Volume: calculated and measured

HoPdSn (Pnma): calculated: DFT-r2SCAN 21.69 Å³/atom | measured: 21.37 Å³/atom (diffraction)
NaLa(SeO3)2 (P21/c): calculated: DFT-r2SCAN 14.71 Å³/atom | measured: 14.64 Å³/atom (diffraction)
Rb2PO3F (Pnma): calculated: HSE06+D3 17.6 Å³/atom; DFT-r2SCAN 18.13 Å³/atom | measured: 18.15 Å³/atom (290 K, diffraction); 17.91 Å³/atom (130 K, diffraction)
NbOTe4Cl4 (P-1): calculated: r²SCAN+rVV10 28.89 Å³/atom | measured: 28.48 Å³/atom (200 K, diffraction)
C12H14Cl2N2Pd (P-1): calculated: r²SCAN+rVV10 10.07 Å³/atom | measured: 10.49 Å³/atom (100 K, diffraction)
C5H6N4 (P-1): calculated: r²SCAN+rVV10 8.94 Å³/atom | measured: 9.72 Å³/atom (295 K, diffraction)
AcBr3 (P63/m): calculated: PET-OMat-S (machine-learned potential) 34.65 Å³/atom; r²SCAN+D4 33.34 Å³/atom; r²SCAN+rVV10 33.28 Å³/atom; DFT-r2SCAN 34.24 Å³/atom; DFT-PBEsol 32.61 Å³/atom | measured: 33.06 Å³/atom (diffraction)
NaSrFeF6 (P212121): calculated: DFT-PBEsol 14.47 Å³/atom; DFT-r2SCAN 14.34 Å³/atom; r²SCAN+U 14.39 Å³/atom | measured: 14.51 Å³/atom (diffraction)
C10H16F6N10O2Si (P-1): calculated: r²SCAN+rVV10 8.89 Å³/atom | measured: 9.43 Å³/atom (295 K, diffraction)
C26H20N2O4S4 (C2/c): calculated: r²SCAN+D3(BJ) 10.73 Å³/atom; rVV10 10.7 Å³/atom | measured: 11.32 Å³/atom (293 K, diffraction)
rhombohedral graphite (C): calculated: vdW-DF-C09 8.522 Å³/atom; r²SCAN+rVV10 8.738 Å³/atom; vdW-DF-cx 8.56 Å³/atom; GFN1-xTB (tight binding) 8.552 Å³/atom; DFT (LDA) 8.59 Å³/atom | measured: 8.74 Å³/atom (diffraction)
rh-In2O3: calculated: PBEsol+D3 12.57 Å³/atom; DFT-HSE06 12.68 Å³/atom; DFT (LDA) 12.56 Å³/atom; DFT-r2SCAN 12.75 Å³/atom; DFT-PBEsol 12.77 Å³/atom | measured: 12.61 Å³/atom (diffraction)
Bi6CoO8(SO4)2 (C2): calculated: r²SCAN+U 14.5 Å³/atom | measured: 14.26 Å³/atom (293 K, diffraction)
Y6Pt13Al4 (Im-3m): calculated: DFT-r2SCAN 18.55 Å³/atom | measured: 18.30 Å³/atom (293 K, diffraction)
NaBa4Ge3S10Cl (P63): calculated: r²SCAN+rVV10 26.64 Å³/atom | measured: 26.21 Å³/atom (293 K, diffraction)
VRh (P4/mmm): calculated: DFT-r2SCAN 13.4 Å³/atom; DFT (LDA) 12.92 Å³/atom; WC 13.27 Å³/atom; r²SCAN+rVV10 13.29 Å³/atom; DFT-PBE 13.67 Å³/atom | measured: 13.58 Å³/atom (diffraction)